Simulation summary

The (110) surface plane of Mn$_3$Si (trimanganese silicide) (Fm$\bar{3}$m) (8.0 Å thick film) was studied in DFT (r2SCAN) (remark: doubtful: it includes the strain energy of another functional's geometry), where its γ$_{surf}$ equals 1.98 J m⁻². Cesium replacing potassium in ordered KMg$_{0.5}$Zn$_{0.5}$F$_3$ (I4/mmm) (1/6 substitution) was studied in DFT (PBE), where its energy of substitution equals 0.60 eV. Within DFT (LDA), beta-platinum(II) iodide (001) (10.0 Å thick film) is found to have an ionization potential (IP) of 5.74 eV. Phosphorus replacing oxygen (site 1 of 6) in ordered Ga$_{0.5}$Al$_{1.5}$O$_3$ (Cm) (1/18 substitution) was studied in DFT (PBEsol), where its net μ$_{spin}$ per cell equals 1 μ_B and its largest single-site spin moment (m$_{max}$) equals 0.273 μ_B. wurtzite zinc oxide (10$\bar{1}$0) (11.4 Å thick film) was studied in DFT (PBE), where its electron affinity equals 4.89 eV. Experiment gives it an electron affinity of 4.6 eV ((10-10) face). WSnTe$_3$Se (C2/m) was studied in DFT (r2SCAN) (remark: doubtful: the cell and its end members may not have kept one structure), where its E$_{mix}$ (ref. WSnTe$_4$ and WSnSe$_4$, both Imma) equals 5.346 meV atom⁻¹. Within rev-vdW-DF2, molybdenum trioxide-II is found to have an average layer-to-layer distance of 7.065 Å. Within PBE+D3, Sn$_3$S$_4$Te$_2$ (P3m1) is found to have a calculated energy gap of 0.00 eV. Within DFT (r2SCAN), Sr$_4$Sn$_2$BiSbP$_4$ (Fmm2) is found to have a density of states within about 0.4 eV of the Fermi energy of 0.265 states/eV per atom. Within DFT (LDA), the (101) surface plane of CoSn$_2$ (cobalt distannide) (I4/mcm) (8.2 Å thick film) is found to have an electron work function of 4.56 eV. Within WC, strontium calcium lead oxide (Sr$_2$CaPbO) (P4/mmm) is found to have a mean atomic volume of 25.4 Å^3/atom. BaSrSbVO$_6$ (Pm) was studied in revPBE, where its formation energy from the elements equals -2.28 eV/atom.